Simulation summary

BHf2Ni6 (Fm-3m) by DFT (r2SCAN) => volume 12.0 Å³ per atom
BiLa6S6Sb (Cm) by DFT (r2SCAN) => volume 33.9 Å³ per atom
VPO5 (P4/nmm) by DFT (LDA) (remark: doubtful: it relaxed to a cell whose proportions differ from the given one's by over 8%) => volume 10.9 Å³ per atom [measured: VPO5 (Pnma): volume = 11.87 Å³/atom (diffraction)]
Se2Te4V3 (P-6m2) by r2SCAN+rVV10 => volume 24.8 Å³ per atom
CoGeMn2 (P4/mmm), biaxially strained by +3% in the (001) plane by rVV10 => volume 12.6 Å³ per atom
GaSiV2 (P63/mmc) by DFT-PBEsol => volume 14.8 Å³ per atom
MoCo6Ti5 (Cmmm) by DFT (r2SCAN) => volume 13.4 Å³ per atom
rhombohedral FeLaO3 (R-3c) by SevenNet-0 (machine-learned potential) => volume 12.5 Å³ per atom [measured: FeLaO3 (Pnma): volume = 12.14 Å³/atom (275 K, diffraction)]
Al3PtTa2 (R-3m) by HSEsol+SOC => volume 15.1 Å³ per atom
CuAlSSe (I212121), +1% biaxial strain in the (010) plane by SevenNet-l3i5 (machine-learned potential) => volume 20.5 Å³ per atom
BaPtS6Te (P312) by MS0 => volume 26.6 Å³ per atom
gamma-N by r2SCAN+D3(BJ) (remark: doubtful) => volume 19.1 Å³ per atom
CoMo2Ru4W (C2/m) by DFT-PBEsol => volume 13.7 Å³ per atom
2H-NbS2 (P63/mmc) by rev-vdW-DF2 => volume 18.8 Å³ per atom
KN3 (R-3m) by MACE-MPA-0 (machine-learned potential) => volume 20.5 Å³ per atom [measured: KN3 (I4/mcm): volume = 16.62 Å³/atom (diffraction)]
Cl5STl2V (I4mm) by DFT-PBEsol => volume 24.0 Å³ per atom
F6MnNa2 (P-31m) by DFT-PBEsol => volume 12.5 Å³ per atom
AuSnBi (P3m1) by DFT-PBEsol => volume 25.9 Å³ per atom
B2 PdCu (Pm-3m) by SCAN => volume 13.0 Å³ per atom [measured: volume = 13.34 Å³/atom (diffraction)]
BeCd4STe4 (R3m) by DFT-PBEsol => volume 29.7 Å³ per atom
EuPt (P63/mmc) by HISS => volume 26.8 Å³ per atom
Y2TiHf3Ir6 (Immm) by DFT-PBEsol => volume 17.3 Å³ per atom
AlNiPt (P3m1) by hybrid DFT (HSE06) => volume 13.3 Å³ per atom
CoCu3Pt2 (Pmmm), biaxially strained by +0.5% in the (001) plane by DFT-PBEsol => volume 12.6 Å³ per atom
Sr2ZnGeN (P21/m) by hybrid DFT (HSE06) => volume 23.5 Å³ per atom
CaTa2Sb2O11 (Cm) by SevenNet-0 (machine-learned potential) => volume 15.5 Å³ per atom
CMo10Si6 (P-31m) by DFT-PBEsol => volume 13.6 Å³ per atom
Be2CuInTe4 (I-42m) by hybrid DFT (HSE06) => volume 26.3 Å³ per atom
Ga2GeSnY3 (Cm) by PET-OMAD-S (machine-learned potential) => volume 22.6 Å³ per atom
Cu4LaMg2Sm (P-6m2), +0.5% [0001] uniaxial strain by MACE-MPA-0 (machine-learned potential) => volume 20.6 Å³ per atom
C5MoSi4 (R3m), biaxially strained by +0.5% in the (0001) plane by DFT-PBEsol => volume 10.9 Å³ per atom
Cl2H8N4Zn (C2/m) by DFT (r2SCAN) => volume 9.4 Å³ per atom [measured: volume = 9.44 Å³/atom (diffraction)]